Computed values

| compound | space group | functional | result | observed |
|---|---|---|---|---|
| tetrahydroxydiborane (H₄B₂O₄) | P2₁/c | r2SCAN+D3 | lattice constant a 7.174 Å; lattice constant b 7.620 Å; lattice constant c 6.860 Å; cell angle β 114.27 degrees | - |
| hcp yttrium | - | rev-vdW-DF2 | lattice constant a 3.619 Å; lattice constant c 5.616 Å | a = 3.648 Å (α, powder, minor phase in V-Ti-Cr-Fe alloy, XRD Rietveld refinement) |
| wurtz-stannite Cu₂MgSiS₄ | - | r2SCAN | lattice constant a 7.543 Å; lattice constant b 6.406 Å; lattice constant c 6.170 Å | a = 7.563, b = 6.448, c = 6.179 Å (single crystal, single-crystal X-ray diffraction, on the paper's own axes) |
| Li2In2GeS6 | Cc | optB88-vdW | lattice constant a 12.296 Å; lattice constant b 7.110 Å; lattice constant c 12.272 Å; cell angle β 110.40 degrees | a = 12.165, b = 7.084, c = 12.131 Å (single crystal, 296 K, single-crystal diffraction, on the paper's own axes) |
| inverse spinel diiron nickel tetraoxide | Imma | HSEsol | lattice constant a 5.859 Å; lattice constant b 5.839 Å; lattice constant c 8.223 Å | - |
| C15 GdPt₂ | - | BLYP | lattice constant a 7.868 Å | a = 7.635 Å (MgCu2 type, X-ray diffraction) |
| SmBiW₂O₉ | Pnma | vdW-DF2 | lattice constant a 33.281 Å; lattice constant b 5.827 Å; lattice constant c 4.090 Å | a = 32.38, b = 5.664, c = 3.996 Å (293 K, diffraction, on the paper's own axes) |
| AgNbO3 | Pbcm | HSE06 | lattice constant a 5.584 Å; lattice constant b 5.650 Å; lattice constant c 15.548 Å | a = 5.546, b = 5.603, c = 15.636 Å (292 K, diffraction, on the paper's own axes) |
| Al | Fm-3m | AM05 | lattice constant a 4.007 Å | a = 4.049 Å (cubic, 300 K) |
| BaCuSeF | P4/nmm | HSEsol | lattice constant a 4.185 Å; lattice constant c 9.045 Å | a = 4.239, c = 9.122 Å |
| antifluorite K2Se | Fm-3m | BLYP | lattice constant a 7.858 Å | a = 7.692 Å (antifluorite) |
| PdPb2 | I4/mcm | PBE0 | lattice constant a 6.859 Å; lattice constant c 5.985 Å | a = 6.865, c = 5.844 Å (C16) |
| caesium silver bismuth bromide (Cs₂AgBiBr₆) | Fm3̄m | r2SCANh | lattice constant a 11.336 Å | a = 11.278 Å (cubic double perovskite, 300 K, neutron powder diffraction) |
| 2-manganese tetraphosphide | - | r2SCANh | lattice constant a 5.081 Å; lattice constant b 5.797 Å; lattice constant c 5.832 Å; cell angle α 107.29 degrees; cell angle β 115.92 degrees; cell angle γ 93.75 degrees | a = 5.861, b = 5.104, c = 5.836 Å (diffraction, on the paper's own axes) |
| rhombohedral bismuth iron oxide | - | RPBE | lattice constant a 5.682 Å; lattice constant c 14.372 Å | a = 3.965 Å (rhombohedrally distorted perovskite, 300 K) |
| InTe | Fm-3m | PBEsol | lattice constant a 6.160 Å | a = 6.16 Å (NaCl type, made at high pressure and temperature) |